* alpha-zinc pyrovanadate, -0.5% uniaxial deformation along [001]: DFT-PBEsol (remark: without LO-TO splitting) top zone-centre optical mode 965 cm^-1
* ordered In0.2Al0.8P [No. 82]: DFT-PBEsol (remark: without LO-TO splitting) top zone-centre optical mode 436 cm^-1
* AuBO2 [No. 12], same cell size and shape as AgBO2: DFT-PBEsol (remark: without LO-TO splitting) top zone-centre optical mode 1209 cm^-1
* BaMgAl [No. 139], +1% uniaxial deformation along [110]: PET-OMAD-S (machine-learned potential) (remark: without LO-TO splitting) top zone-centre optical mode 289 cm^-1
* Nb3Mo3CuAl [No. 146]: DFT-PBEsol (remark: without LO-TO splitting) top zone-centre optical mode 331 cm^-1
* CaY2O4 [No. 227]: r²SCAN+D3(BJ) (remark: without LO-TO splitting) top zone-centre optical mode 567 cm^-1
* L12 trinickel aluminide, -0.8% (001) biaxial strain: MACE-MPA-0 (machine-learned potential) (remark: without LO-TO splitting) top zone-centre optical mode 308 cm^-1
* TiAlO3 [No. 148], same cell size and shape as TiRuO3: DFT-r2SCAN (remark: without LO-TO splitting) top zone-centre optical mode 631 cm^-1
* MoSi2-type Au2Al, -0.8% uniaxial deformation along [110]: DFT-PBEsol (remark: without LO-TO splitting) top zone-centre optical mode 210 cm^-1
* GeBi2S4 [No. 166]: rVV10 (remark: without LO-TO splitting) top zone-centre optical mode 258 cm^-1
* RaCaPd2O6 [No. 156]: r²SCAN+D3(BJ) (remark: without LO-TO splitting) top zone-centre optical mode 636 cm^-1
* RbAgPbF6 [No. 149]: SevenNet-0 (machine-learned potential) (remark: without LO-TO splitting) top zone-centre optical mode 406 cm^-1
* ordered WTiS3.5Se0.5 [No. 156], +1.5% (0001) biaxial strain: rVV10 (remark: without LO-TO splitting) top zone-centre optical mode 393 cm^-1
* rock salt scandium mononitride, -3% (110) biaxial strain: DFT-r2SCAN (remark: without LO-TO splitting) top zone-centre optical mode 397 cm^-1; vs experimental value: ScN (Fm-3m): highest zone-centre phonon 340.7 cm⁻¹ (film, spectroscopic ellipsometry)
* ordered Ba0.2Sr0.4Ca0.4O [No. 12]: DFT-r2SCAN (remark: without LO-TO splitting) top zone-centre optical mode 450 cm^-1
* Mg2Cu3S4Te [No. 160]: MACE-MPA-0 (machine-learned potential) (remark: without LO-TO splitting) top zone-centre optical mode 383 cm^-1
* In5GaAs3Sb3 [No. 156]: DFT-r2SCAN (remark: without LO-TO splitting) top zone-centre optical mode 244 cm^-1
* Er3Sb2Te [No. 164], same cell size and shape as Y3Sb2Te: PET-OMat-S (machine-learned potential) (remark: without LO-TO splitting) top zone-centre optical mode 145 cm^-1
* In2GaP3 [No. 156]: DFT-PBEsol (remark: without LO-TO splitting) top zone-centre optical mode 367 cm^-1
* MnPd2In [No. 225]: DFT-HSE06 (remark: without LO-TO splitting) top zone-centre optical mode 181 cm^-1
* distrontium cuprate [No. 71], -1% (010) biaxial strain: DFT-PBEsol (remark: without LO-TO splitting) top zone-centre optical mode 507 cm^-1
* CuScAl4O8 [No. 160]: DFT-HSE06 (remark: without LO-TO splitting) top zone-centre optical mode 770 cm^-1
* ordered AlP0.75As0.25 [No. 115], +1.6% uniaxial deformation along [100]: DFT-PBEsol (remark: without LO-TO splitting) top zone-centre optical mode 451 cm^-1
* NiAuIn [F-43m]: optB88-vdW (remark: without LO-TO splitting) top zone-centre optical mode 210 cm^-1
* BaSrPdAg [Amm2], -1% biaxial strain in the (001) plane: PET-OMat-S (machine-learned potential) (remark: without LO-TO splitting) top zone-centre optical mode 115 cm^-1
* β-GaSe [P63/mmc], started as P63/mmc: r²SCAN+D3(BJ) (remark: without LO-TO splitting) top zone-centre optical mode 314 cm^-1; vs experimental value: highest zone-centre phonon 306.4 cm⁻¹ (hexagonal layered (beta), single crystal, Raman scattering)
* Bi3SbSe3Te3 [No. 160]: rVV10 (remark: without LO-TO splitting) top zone-centre optical mode 163 cm^-1
* BaB2GeO6 [No. 148], -0.75% uniaxial deformation along [0001]: DFT-PBEsol (remark: without LO-TO splitting) top zone-centre optical mode 1223 cm^-1
* B6P2AsSb3 [No. 156]: optPBE-vdW (remark: without LO-TO splitting) top zone-centre optical mode 728 cm^-1
* rock salt strontia [No. 225], +1.6% (001) biaxial strain: r²SCAN+D3(BJ)-ATM (remark: without LO-TO splitting) top zone-centre optical mode 242 cm^-1; vs experimental value: unstrained SrO (Fm-3m): highest zone-centre phonon 224 cm⁻¹
* GaAl7N8 [Cmmm]: DFT-PBEsol (remark: without LO-TO splitting) top zone-centre optical mode 763 cm^-1
* zinc silicate [No. 55]: DFT-r2SCAN (remark: without LO-TO splitting) top zone-centre optical mode 818 cm^-1